{"compound": "HfTaMoC₃", "space_group": "P3̄m1", "system": "at 15 gigapascals", "method": "SCAN", "density of states within about 0.4 eV of the Fermi level [states/eV per atom]": 0.319}
{"compound": "Ti₆CN₅", "space_group": "P2/m", "method": "LDA", "density of states within about 0.4 eV of the Fermi level [states/eV per atom]": 0.393}
{"compound": "Nb₂CrN₃", "space_group": "P6̄m2", "method": "PBEsol", "density of states within about 0.4 eV of the Fermi level [states/eV per atom]": 0.475, "spin polarisation near the Fermi level [%]": 23.25, "largest spin moment on one atom [μB]": 1.224}
{"compound": "ZrTi₇Si₈", "space_group": "Pmmm", "method": "r2SCAN", "density of states within about 0.4 eV of the Fermi level [states/eV per atom]": 0.542}
{"compound": "Hf2NbTiO8", "space_group": "P-42m", "system": "+1.5% biaxial strain in the (001) plane", "method": "LDA", "remark": "doubtful", "density of states within about 0.4 eV of the Fermi level [states/eV per atom]": 0.373}
{"compound": "Ba₂La₂MnO₆", "space_group": "I4/mmm", "method": "PBE", "remark": "doubtful: the average over energy may be far from the value at the Fermi level itself, and can even change the other way", "density of states within about 0.4 eV of the Fermi level [states/eV per atom]": 0.193}
{"compound": "Ga₃Al₃N₃As₂P", "space_group": "P31m", "system": "-2.4% (0001) biaxial strain", "method": "PBEsol", "density of states within about 0.4 eV of the Fermi level [states/eV per atom]": 0.141, "energy relative to the unstrained cell [meV/atom]": 12.48, "mean in-plane stress, positive in tension [GPa]": -4.970}
{"compound": "orthorhombic LaFeO₃", "method": "PBE", "remark": "not the ground state", "density of states within about 0.4 eV of the Fermi level [states/eV per atom]": 0.550, "spin polarisation near the Fermi level [%]": -55.91, "largest spin moment on one atom [μB]": 2.905, "experiment": "ordered moment 4.6 μB (orthorhombic perovskite, for Fe)"}
{"compound": "ZnMn₂Te₄", "space_group": "Fd3̄m", "system": "+0.8% (110) biaxial strain", "method": "PBEsol", "density of states within about 0.4 eV of the Fermi level [states/eV per atom]": 0.441, "spin polarisation near the Fermi level [%]": 53.81, "largest spin moment on one atom [μB]": 3.748}
{"compound": "TaNbC₂", "space_group": "P6̄", "system": "-2.4% biaxial strain parallel to (0001), zero out-of-plane strain", "method": "PBEsol", "remark": "doubtful: the cell may not be fully relaxed", "density of states within about 0.4 eV of the Fermi level [states/eV per atom]": 0.504, "energy relative to the unstrained cell [meV/atom]": 24.63, "mean in-plane stress, positive in tension [GPa]": -13.78}
{"compound": "CaTi₄S₈", "space_group": "R3̄m", "method": "r2SCAN+rVV10", "density of states within about 0.4 eV of the Fermi level [states/eV per atom]": 0.453}
{"compound": "La3Ti2FeO9", "space_group": "P4/mmm", "system": "at 16 GPa", "method": "PBEsol", "density of states within about 0.4 eV of the Fermi level [states/eV per atom]": 0.331}
{"compound": "HfZrNb₂O₈", "space_group": "Pmm2", "system": "+2.25% (001) biaxial strain", "method": "r2SCAN", "remark": "doubtful: the average over energy may be far from the value at the Fermi level itself, and can even change the other way", "density of states within about 0.4 eV of the Fermi level [states/eV per atom]": 0.495}
{"compound": "YNi₄B", "space_group": "P6/mmm", "system": "+3% [112̄0] uniaxial strain, lateral dimensions fixed", "method": "PBEsol", "density of states within about 0.4 eV of the Fermi level [states/eV per atom]": 0.590, "energy relative to the unstrained cell [meV/atom]": 8.870, "uniaxial stress, positive in tension [GPa]": 7.718}
{"compound": "Ge", "space_group": "I4/mmm", "system": "initial space group: Immm", "method": "GFN1-xTB (tight binding)", "density of states within about 0.4 eV of the Fermi level [states/eV per atom]": 0.508, "energy relative to the diamond structure [meV/atom]": 809.5}
{"compound": "Sb₄SeS", "space_group": "P3̄m1", "method": "LDA", "remark": "doubtful", "density of states within about 0.4 eV of the Fermi level [states/eV per atom]": 0.456}
{"compound": "Ti₂TaVS₈", "space_group": "Cmm2", "method": "PBEsol", "density of states within about 0.4 eV of the Fermi level [states/eV per atom]": 0.477, "spin polarisation near the Fermi level [%]": 27.55, "largest spin moment on one atom [μB]": 0.829}
{"compound": "HfTa₂TiO₈", "space_group": "Pm", "system": "at 8 gigapascals", "method": "PBEsol", "density of states within about 0.4 eV of the Fermi level [states/eV per atom]": 0.432, "spin polarisation near the Fermi level [%]": 15.67, "largest spin moment on one atom [μB]": 0.299}
{"compound": "Ba5Ge3H", "space_group": "I4/mcm", "method": "PBE", "remark": "doubtful", "density of states within about 0.4 eV of the Fermi level [states/eV per atom]": 0.485}
{"compound": "As₂ScB₃N₆", "space_group": "P3m1", "system": "at 8 gigapascals", "method": "GFN1-xTB (tight binding)", "density of states within about 0.4 eV of the Fermi level [states/eV per atom]": 0.412}
{"compound": "NbCr₃C₄", "space_group": "C2/m", "system": "FM", "method": "rev-vdW-DF2", "density of states within about 0.4 eV of the Fermi level [states/eV per atom]": 0.713, "spin polarisation near the Fermi level [%]": 30.65, "largest spin moment on one atom [μB]": 1.593}
{"compound": "Ge2InSbTe5", "space_group": "P-3m1", "system": "P-3m1 order with 0% unlike pairs", "method": "LDA", "density of states within about 0.4 eV of the Fermi level [states/eV per atom]": 0.223, "energy relative to the P3m1 order [meV/atom]": -10.12}
{"compound": "Ta₂NbCN₂", "space_group": "Imm2", "system": "-1% (001) biaxial strain", "method": "PBE", "density of states within about 0.4 eV of the Fermi level [states/eV per atom]": 0.237, "energy relative to the unstrained cell [meV/atom]": 4.446, "mean in-plane stress, positive in tension [GPa]": -5.994}
{"compound": "KCo₂In₉", "space_group": "P6/mmm", "system": "-3% (101̄0) biaxial strain", "method": "AM05", "density of states within about 0.4 eV of the Fermi level [states/eV per atom]": 0.319}